* WMoTe4 [C2/m], two-dimensional crystal, 2 ML: PET-OMat-S+D3(BJ) (machine-learned potential) cleavage energy 0.60 J/m2
* CuPt-ordered InAlP2, point defect V_In^{×}, 28-atom supercell: PBE mean outward NN displacement Δr around the defect -0.243 Å, largest displacement of a host atom 0.387 Å
* CuAl7 [C2/m], point defect Cu_Al^{×} (site 2 of 4), supercell of 24 atoms, under aluminum-rich conditions: PBEsol ΔEf 0.16 eV
* Sr4Ca4SnGe3 [Pm]: HSE06 (remark: doubtful: it includes the strain energy of another functional's geometry) mixing enthalpy with respect to Pnma SrCaSn and Pnma SrCaGe 6.253 meV per atom
* Sc4Y3N7 [C2/m], Mn substituting for Sc (site 1 of 2), 1 in 12: HSE06 calculated maximum gap around the Fermi energy 0.250 eV, calculated HOMO-LUMO energy gap ΔEHL 0.250 eV, total magnetization of the cell 4 μ_B, max. atomic spin moment ms 3.779 μ_B
* Tl3AsSe3 [R3m], point defect As_Se^{×}, 28-atom supercell: PBE total magnetization of the cell 0.999 μ_B, max. atomic spin moment ms 0.239 μ_B
* monoclinic InSe [C2/m], sheet, 2 layers: r²SCAN electron band mass 0.35 mₑ
* Fe2Co3Ag3 [P4mm]: r²SCAN density of states within about 0.4 eV of the Fermi energy 0.651 states/eV per atom, spin polarization near the Fermi level -63.67 %, max. atomic spin moment ms 3.123 μ_B
* wurtzite GaAs, (10-10) face, thickness t = 13.9 Å: LDA electron affinity (EA) 4.21 eV; vs expt.: GaAs (F-43m): electron affinity 4.07 eV (300 K)
* TaSi2, film with its surfaces parallel to the (0001) planes, around 9 angstroms thick, outermost tantalum swapped out for zirconium: PBE density of states within about 0.2 eV of the Fermi energy 0.586 states/eV per atom
* Tl2CdSnTe4 [I-42m], (100) face, thickness t = 4.3 Å: PBE calculated electronic band gap 0.65 eV
* Ta2O5 [Cmmm], point defect P_O (site 1 of 3), 1 out of 20: PBE (remark: doubtful: it includes the strain energy of another functional's geometry) energy of substitution 7.49 eV
* NiCu3 [R-3m], (11-20) face, thickness t = 7.4 Å: LDA density of states within about 0.2 eV of the Fermi energy 0.679 states/eV per atom
* Zr4Pd2O [Fd-3m], point defect F_O, 1 out of 4: RPBE density of states within about 0.4 eV of the Fermi energy 1.009 states/eV per atom
* Sc2MnGeTe5 [P3m1], neutral Te vacancy (site 3 of 5), 36-atom cell: rev-vdW-DF2 mean outward NN displacement Δr around the defect 0.036 Å, largest displacement of a host atom 0.122 Å
* AuInTe2 [P3m1], (11-20) surface, 9.1 Å film: LDA (remark: doubtful: it includes the strain energy of another functional's geometry) E_surf 0.23 J/m2
* HfSiSe [P4/nmm], (100) face, thickness t = 3.6 Å: PBEsol (remark: doubtful: the gap is so narrow that the bands may be crossed or inverted) calculated direct gap Eg,dir 0.062 eV
* NaO3Br [P213], (001) face, thickness t = 6.7 Å: PBEsol IP 6.79 eV
* Ge4CSi3 [P3m1]: SevenNet-0 (machine-learned potential) (remark: doubtful: it relaxed to a cell whose proportions differ from the given one's by over 8%) mixing enthalpy with respect to P3m1 Ge5Si3 and P3m1 C5Si3 228.6 meV per atom
* Te-I: rSCAN calculated direct gap Eg,dir 0.357 eV; vs expt.: band gap 0.33 eV
* Ga2Al3P4As [Cm], (010) face, thickness t = 3.9 Å: HSE06@PBE calculated electronic band gap 2.76 eV
* CdInAlO4 [R3m]: PBE compression modulus 147 GPa
* Sc4AlN5 [C2/m]: PBE compression modulus 206 GPa
* Cs4HfZrBr12 [R-3m]: HSE06@PBE calculated electronic band gap 4.33 eV